1. HgCN₂ in P2₁/c, -1.5% biaxial strain in the (001) plane, other dimensions held: rev-vdW-DF2 median of the energy distribution of optical transitions 5.835 eV, E_strain 3.107 meV/atom, avg. in-plane stress (+ = tension) -1.963 GPa
2. Zn₂MgWO₆ in P2₁/c: DFT (PBEsol) mean atomic volume 10.3 A^3/atom
3. Li₂Ba₂SbBi in P6̄m2: DFT (r2SCAN) E_f -1.10 eV atom⁻¹
4. WMo₃N₄ in C2/m: SevenNet-0 (machine-learned potential) lowest optical phonon frequency at Γ (imaginary shown as negative) 75.37 cm⁻¹
5. B2 BaS, at 6 GPa: DFT (PBEsol) mean atomic volume 24.6 A^3/atom; vs experiment: BaS (Fm-3m) at ambient pressure: volume = 32.58 Å³/atom (diffraction)
6. Y₂O₂Te in I4/mmm, +1% biaxial strain in the (110) plane: hybrid DFT (HSE06) theoretical electronic band gap 1.63 eV
7. Ba₂Sr₂Se₃Te in Pmmm, -2% biaxial strain in the (001) plane: DFT (PBEsol) reciprocal of the direction-averaged inverse hole effective mass 0.371 mₑ, E_strain 7.519 meV/atom, avg. in-plane stress (+ = tension) -1.665 GPa
8. Ta₂Fe₃Al in P4/mmm: PET-OMat-S (machine-learned potential) (remark: without LO-TO splitting) highest phonon wavenumber at q = 0 (without LO–TO splitting) 359 cm⁻¹
9. MgRhCo₂C in P4/mmm: DFT (LDA) (remark: doubtful: it includes the strain energy of another functional's geometry) E_f -0.17 eV atom⁻¹
10. Nb₃GeO₆ in P6₃22, +0.8% biaxial strain in the (0001) plane: optPBE-vdW electronic density of states near the Fermi level (within about 0.4 eV) 0.460 states/eV per atom, E_strain 2.009 meV/atom, avg. in-plane stress (+ = tension) 3.239 GPa
11. Bi₂TeO₆ in Aea2, +0.75% biaxial strain in the (001) plane: BEEF-vdW theoretical electronic band gap 1.55 eV
12. Pb3Ge2Sn in I-4m2: DFT (r2SCAN) mean atomic volume 34.0 A^3/atom
13. Cd₆STe₅ in P3m1: DFT (PBEsol) electron band mass 0.06 mₑ
14. YGe₃ in Cmcm: DFT (r2SCAN) mean atomic volume 20.7 A^3/atom
15. La₂Pd₄As₃Sb in P4̄m2: r2SCAN+SOC electronic density of states near the Fermi level (within about 0.2 eV) 0.418 states/eV per atom
16. TiSiGe in Amm2, -1.5% biaxial strain in the (010) plane: DFT (r2SCAN) mean atomic volume 14.8 A^3/atom
17. Li₂BeSn in F4̄3m: SevenNet-0 (machine-learned potential) mean atomic volume 14.8 A^3/atom
18. CH₇N₃O₃ in P2₁/c: HSE06+D3 mean atomic volume 8.3 A^3/atom
19. MgZnBi₄Se₈ in R3m: r2SCAN50 theoretical electronic band gap 3.00 eV
20. Ba₂SrCaP₂O in Immm: hybrid DFT (HSE06) length of lattice vector a 4.687 Å, cell length b 4.834 Å, length of lattice vector c 16.73 Å, crystallographic density Dx 4.209 g/cm^3, mean nearest-neighbour distance 2.744 Å
21. Pd₂Co₃Pt₂Ni in I4̄m2, +1.5% biaxial strain in the (100) plane: BEEF-vdW spin polarisation of the electronic states near the Fermi level -69.45 %, largest on-site spin moment 1.933 Bohr magnetons
22. C₁₄Cl₈S₂ in P2₁/c: rVV10 mean atomic volume 17.0 A^3/atom
23. BaSb₇O₉ in P4/mmm: hybrid DFT (HSE06) theoretical electronic band gap 0.00 eV
24. Hg₃ZnSTe₃ in R3m, +5.4% shear strain between [11-20] and [0001]: GW (G₀W₀@r2SCAN) (remark: doubtful: the cell may not be fully relaxed) theoretical smallest direct gap 0.382 eV